trigonal W2CrTe4Se2 (space group No. 156), spins alternating (0001) planes by rev-vdW-DF2 -> magnetic moment 0.00 μB/atom
HfVS3Te (space group P3m1), +3% biaxial strain in the (0001) plane by r²SCAN -> magnetic moment 0.20 μB/atom
tetragonal Nb3MnFe2 (space group No. 123) by PBEsol+SOC -> magnetic moment 0.32 μB/atom
orthorhombic CoPt3Ni4 (space group No. 44), +2% biaxial strain in the (100) plane by GGA-PBEsol -> magnetic moment 0.72 μB/atom
cubic Sr2FeZnO6 (space group No. 225), at 6 GPa by GGA-PBEsol -> magnetic moment 0.40 μB/atom
gamma′-Ni3Al, -0.8% uniaxial strain along [111] by vdW-DF2 -> magnetic moment 0.17 μB/atom [observed: unstrained Ni3Al (L12, Pm-3m): saturation moment per atom 0.0575 μB]
Gd6CoTe2 (space group P-62m), -2% uniaxial strain along [0001] by GGA-PBEsol -> magnetic moment 4.95 μB/atom
cubic TiCo3 (space group No. 225) by HSE (remark: doubtful) -> magnetic moment 0.99 μB/atom
orthorhombic TaVO4 (space group No. 26) by HSE -> magnetic moment 0.33 μB/atom
monoclinic IrMn3Ag2 (space group No. 6), -2% biaxial strain in the (001) plane by r²SCAN -> magnetic moment 0.65 μB/atom
trigonal VPt2Se3Te3 (space group No. 157) by LDA -> magnetic moment 0.14 μB/atom
monoclinic Au5Ni4 (space group No. 12) by GGA-PBEsol (remark: doubtful) -> magnetic moment 0.12 μB/atom
tetragonal MnAu4In3 (space group No. 139) by WC -> magnetic moment 0.51 μB/atom
tetragonal CoAu2Ni2 (space group No. 107) by GGA-PBEsol -> magnetic moment 0.51 μB/atom
cubic Mn2CuIn (space group No. 216) by MS-PBEl -> magnetic moment 0.05 μB/atom
cubic InCr4NiSe8 (space group No. 216) by optB88-vdW (remark: doubtful) -> magnetic moment 0.78 μB/atom
cubic Ba2FeBiO6 (space group No. 225) by r²SCAN (remark: not the ground state; doubtful) -> magnetic moment 0.31 μB/atom
C15 TaCo2 (space group Fd-3m) by PBEsol+SOC -> magnetic moment 0.22 μB/atom
orthorhombic CoPt6Cu5 (space group No. 71) by GGA-PBEsol -> magnetic moment 0.27 μB/atom
monoclinic PbCoF4 (space group No. 12) by optPBE-vdW -> magnetic moment 0.50 μB/atom
Sc4CoAg3 (space group P4/mmm), +3.6% uniaxial strain along [001] by BLYP -> magnetic moment 0.05 μB/atom
orthorhombic MnPt4CoNi3 (space group No. 44), +2% biaxial strain in the (001) plane by GGA-PBEsol -> magnetic moment 0.89 μB/atom
monoclinic Fe3CoPt4 (space group No. 12) by mBEEF -> magnetic moment 1.62 μB/atom
tetragonal CoPt5Zn4 (space group No. 123), +1% biaxial strain in the (001) plane, other dimensions held by r²SCAN -> magnetic moment 0.25 μB/atom
CrPt5P (space group P4/mmm), spins up-up-down by AM05 -> magnetic moment 0.15 μB/atom
triclinic CrAg4 (space group No. 2), on the lattice of CrPt4 by GGA-PBEsol -> magnetic moment 0.00 μB/atom
tetragonal Fe6SnSi (space group No. 123), +1.2% uniaxial strain along [110] by GGA-PBEsol -> magnetic moment 1.39 μB/atom
tetragonal CoNi3 (space group No. 129) by HSE (remark: doubtful: the cell isn't fully relaxed) -> magnetic moment 1.10 μB/atom [observed: CoNi3 (alloy, Fm-3m): saturation moment per atom 0.9625 μB (magnetic induction)]
tetragonal Ag2FeCuAs2O8 (space group No. 81) by HSE (remark: doubtful: it relaxed to a cell whose proportions differ from the given one's by over 8%) -> magnetic moment 0.36 μB/atom
tetragonal BeMnTe2 (space group No. 122) by HSE (remark: not the ground state) -> magnetic moment 1.25 μB/atom
FePd2Zn (space group I4/mmm), spins parallel by r²SCAN -> magnetic moment 0.94 μB/atom
hexagonal Gd2O2S (space group No. 164), +2.25% biaxial strain in the (11-20) plane, other dimensions held by GGA-PBEsol -> magnetic moment 2.80 μB/atom